* titanium monoaluminide in P-6m2, hexagonal, +1% biaxial strain in the (0001) plane: LAK volume 17.2 Å^3/atom
* DyCo3Ni4O12 in Im-3, cubic: PBE+U volume 9.7 Å^3/atom
* ZrO2 in Pca21, -1% biaxial strain in the (001) plane: CHGNet 0.3.0 (machine-learned potential) volume 11.7 Å^3/atom [expt.: unstrained ZrO2 (Pca21): volume = 11.28 Å³/atom (diffraction)]
* B2 AlPd: PET-MAD-S 1.6 (machine-learned potential) volume 14.2 Å^3/atom
* nickel monoselenide in Fm-3m, cubic: PET-OMAD-S (machine-learned potential) volume 14.7 Å^3/atom [expt.: NiSe (P63/mmc): volume = 15.55 Å³/atom (diffraction)]
* ZrSiC2 in P3m1, trigonal, P3m1 order with 12% unlike pairs: DFT-PBE volume 13.4 Å^3/atom
* TaSiC2 in P3m1, trigonal, -2.4% biaxial strain in the (0001) plane: DFT-PBEsol volume 11.7 Å^3/atom
* Al2B3N4P in Cm, monoclinic, at 4.5 GPa: DFT (LDA) volume 10.1 Å^3/atom
* Ag3Cu9Sn4 in Pm: DFT-PBE volume 15.9 Å^3/atom
* NbW3CrN5 in P3m1, trigonal: DFT-PBE volume 10.1 Å^3/atom
* MnZnO2 in P-6m2, hexagonal: DFT-PBEsol (remark: not the ground state) volume 11.9 Å^3/atom
* B11 TiAg in P4/nmm, +1.5% biaxial strain in the (001) plane: PET-OMAD-S (machine-learned potential) volume 16.7 Å^3/atom [expt.: unstrained TiAg (P4/mmm): volume = 17.17 Å³/atom (diffraction)]
* iridium monosilicide in P213, cubic, -0.5% uniaxial strain along [001]: CHGNet 0.3.0 (machine-learned potential) volume 13.6 Å^3/atom [expt.: unstrained IrSi (Pnma): volume = 13.99 Å³/atom (diffraction)]
* WMoS4 in P-6m2: r2SCAN+rVV10 volume 18.1 Å^3/atom
* ordered Ta0.4Nb0.6N in R-3m, rhombohedral, at 20 GPa: LAK volume 10.4 Å^3/atom
* KLaMoO4 in P4/nmm: DFT-PBEsol volume 14.5 Å^3/atom
* SnSrTi2O6 in P4mm, tetragonal: SevenNet-l3i5 (machine-learned potential) volume 13.6 Å^3/atom
* matlockite-type BaFCl in P4/nmm: DFT (r2SCAN) volume 23.3 Å^3/atom [expt.: volume = 23.56 Å³/atom (diffraction)]
* Cs2LiAlI6 in P4/mmm, tetragonal: DFT-PBEsol volume 38.2 Å^3/atom
* Ta3Nb2VN6 in P-6, hexagonal, +0.5% uniaxial strain along [0001]: PET-OMAD-S (machine-learned potential) volume 10.9 Å^3/atom
* ordered In0.5Ga0.5N in P3m1, trigonal, +1% uniaxial strain along [0001]: PET-OMAD-S (machine-learned potential) volume 13.5 Å^3/atom
* Hf2ZrCN2 in P-3m1, trigonal, +3% uniaxial strain along [0001]: DFT-PBEsol volume 12.0 Å^3/atom
* KBiHf2O6 in P4/mmm, tetragonal: DFT-PBEsol volume 13.8 Å^3/atom
* Sc2InN3 in P-3m1, trigonal, -2% uniaxial strain along [0001]: DFT-PBEsol volume 11.6 Å^3/atom